Simulation summary

Within PBEsol, monoclinic silver antimony sulfide [C2/c] (biaxial ε_∥ = -2.4%, (100) plane) is found to have an E_strain of 3.931 meV atom⁻¹ and an average in-plane stress (σ_xx + σ_yy)/2 (tensile > 0) of -1.094 GPa. Within SCAN, monoclinic Cd2PbSSe2 [Cm] (remark: doubtful) is found to have an average electron effective mass of 0.73 m_0. Within MACE-MPA-0+D3(BJ) (machine-learned potential), B-tantala is found to have an atomic volume of 12.1 Å³ per atom. When Ta2O5 (Pmmm) is measured, the volume is 12.73 Å³/atom (diffraction). trigonal Sb4TeSe3Cl4 [P3m1] was studied in rVV10, where its atomic volume equals 29.5 Å³ per atom. Within PBEsol, Mo3Au2 [I4/mmm] (on the lattice of Nb3Au2) is found to have a single-crystal elastic constant C33 of 176.0 GPa, a single-crystal elastic constant C44 of 75.55 GPa, an isotropic Poisson ratio (VRH) of 0.322, a speed of sound (longitudinal, polycrystalline) of 3.836 km s⁻¹, a polycrystalline shear wave velocity of 1.964 km s⁻¹ and a θ_D^el of 253.5 K. tetragonal Ga2TlAg3Te6 [I-4] was studied in LDA (remark: doubtful: it includes the strain energy of another functional's geometry), where its E_f equals -0.15 eV per atom. Within SCAN+rVV10, orthorhombic stannous oxide [Pca2_1] (-1.5% uniaxial strain parallel to [100]) is found to have a lowest photon energy hν with α ≥ 10 μm⁻¹ of 2.822 eV, a 589 nm reflectivity of 24.42 %, a refractive index n (λ = 589 nm) of 2.954, an extinction coefficient at 589 nm of 0.000, a refractive index n (λ = 193 nm) of 1.511 and an extinction coefficient at 193 nm of 1.266. In experiments on unstrained SnO (P4/nmm), the refractive index is 2.78 (at 589 nm). Within PBEsol, CaSiF6 [R-3] (-1% uniaxial strain along [0001]) is found to have a calculated E_g (direct) of 7.696 eV. AgSnSb [P3m1] (+1% biaxial strain in the (0001) plane, other dimensions held) was studied in HSE06, where its calculated band-gap energy equals 0.00 eV. Within rVV10, monoclinic C10H4Br2N4S4 [P2_1/c] (3 GPa) is found to have a lowest zone-centre optic mode frequency (negative when imaginary) of 37.90 1/cm. L10 NiFe [P4/mmm] (+3.38% shear strain between [001] and [100]) was studied in HSE06, where its calculated band-gap energy equals 0.00 eV. trigonal V2PbSrO8 [P-3] was studied in PBEsol+DMFT, where its maximum dynamically screened moment of a d shell in the paramagnetic state equals 0.000 μ_B and its maximum instantaneous local moment of a d shell equals 1.478 μ_B.